We ran BLYP on orthorhombic YF3 and found that its heat of formation is -4.3 eV/atom. Measurements on it find a formation enthalpy of -1718 kJ/mol (298.15 K, calorimetry). We ran rev-vdW-DF2 on MoI2 (Cmce) and found that its heat of formation is -0.3 eV/atom. When MoI2 (Cmce) is measured, the formation enthalpy is -105 kJ/mol. When CrNaSi2O6 (C2/c, #15) is calculated with PBE0, the bulk modulus K is 133 GPa. In the lab, it shows a bulk modulus of 134 GPa (with a fitted pressure derivative of 2.0, by high-pressure x-ray diffraction, on a single crystal). When BiO4I (Pca2_1, #29) is calculated with PBE, the heat of formation is -0.7 eV/atom. When C16 NiZr2 (I4/mcm, #140) is calculated with r2SCAN+D3, the single-crystal elastic constant C33 is 167 GPa, the single-crystal elastic constant C44 is 26.0 GPa and the single-crystal elastic constant C66 is 4.4 GPa. In the lab, it shows a C33 of 144.8 GPa (single crystal, 293 K), a C44 of 24 GPa (CuAl2 (C16) type) and a C66 of 9.66 GPa (single crystal, 293 K). We ran revPBE on NbN (Fm-3m) and found that its cell volume per atom is 11 A^3/atom. As measured, it has a volume of 10.57 Å³/atom (diffraction). We ran OFR2 on 2H-WSe2 (P6_3/mmc, #194) and found that its unit cell dimension a is 3.292 Å and its unit cell dimension c is 13.347 Å. Experiment gives it a = 3.282, c = 12.96 Å (2H hexagonal, quoted from earlier work). We ran PBE+D3 on chalcopyrite-type ZnSiP2 and found that its cell volume per atom is 19 A^3/atom. When pyrite-type MnS2 is calculated with RPBE, the theoretical smallest valence-to-conduction band separation at the same k-point is 0.80 eV. When In2BP3O12 (P6_3/m, #176) (r2SCAN-optimized structure) is calculated with G₀W₀@r2SCAN, the theoretical smallest valence-to-conduction band separation at the same k-point is 7.51 eV. We ran LDA on double perovskite TaYbBa2O6 and found that its unit cell dimension a is 8.284 Å. Experimentally, TaYbBa2O6 (Fm-3m) has a = 8.39 Å (diffraction). When K2EuSiSe5 (P21/c) is calculated with optB88-vdW, the heat of formation is -1.2 eV/atom. We ran LAK on Ti5Ge3 (P6_3/mcm, #193) and found that its cell volume per atom is 16 A^3/atom. As measured, Ti5Ge3 (P63/mcm) has a volume of 16.06 Å³/atom (diffraction). We ran MACE-MPA-0 (a learned potential that was trained on PBE), at its own relaxed structure and not DFT's on zinc-blende AlP (F-43m) and found that its heat of formation is -0.6 eV/atom. In the lab, it shows a formation enthalpy of -39.8 kcal/mol (298 K). When orthorhombic MnEuO3 is calculated with optB86b-vdW, the heat of formation is -2.6 eV/atom. We ran r2SCAN+D4 on scheelite YLiF4 and found that its single-crystal elastic constant C33 is 174 GPa, its single-crystal elastic constant C44 is 41.1 GPa and its single-crystal elastic constant C66 is 23.4 GPa. Experiment gives YLiF4 (I41/a) a C33 of 156 GPa (ultrasonic), a C44 of 40.9 GPa (tetragonal, single crystal, 298 K) and a C66 of 17.7 GPa (single crystal).